Calculated properties

Calculations on antiperovskite Co3InN with AM05 yield a magnetization M of 0.50 μB/atom.
With LDA, we obtain for CoNbO3 [R-3] (remark: not the ground state) a magnetization M of 0.40 μB/atom.
With MGGAC, we obtain for Co2Ni3Ag [P4/mmm] (+0.75% biaxial strain in the (001) plane) a magnetization M of 0.97 μB/atom.
Calculations on La3MoO6 [R-3] with PBEsol (remark: not the ground state) yield a magnetization M of 0.30 μB/atom.
With LDA, we obtain for inverse Heusler Fe2CoSi [F-43m] (+1.5% biaxial strain in the (001) plane, other dimensions held) a magnetization M of 1.18 μB/atom. Experiment gives unstrained Fe2CoSi (F-43m) a saturation moment per atom of 1.22 μB (polycrystal, 5 K, SQUID magnetometry at 5 T).
With r2SCAN, we obtain for FePbF6 [Fm-3m] a magnetization M of 0.52 μB/atom.
Calculations on Fe2Ni3Ag [P4/mmm] with LDA yield a magnetization M of 1.08 μB/atom.
Calculations on α-oxygen (O) (external pressure of 4.5 GPa) with sX-LDA yield a magnetization M of 1.00 μB/atom.
With WC, we obtain for KVCl3 [P63/mmc] (remark: not the ground state) a magnetization M of 0.60 μB/atom.
Calculations on Co6ZnGaSn4 [P6/mmm] with PBEsol yield a magnetization M of 0.28 μB/atom.
Calculations on MnCo4Al2In [Pmmm] with HLE17 yield a magnetization M of 0.75 μB/atom.
Calculations on TiMnTe4 [P-3m1] (external pressure of 0.5 GPa) with PBEsol+SOC yield a magnetization M of 0.46 μB/atom.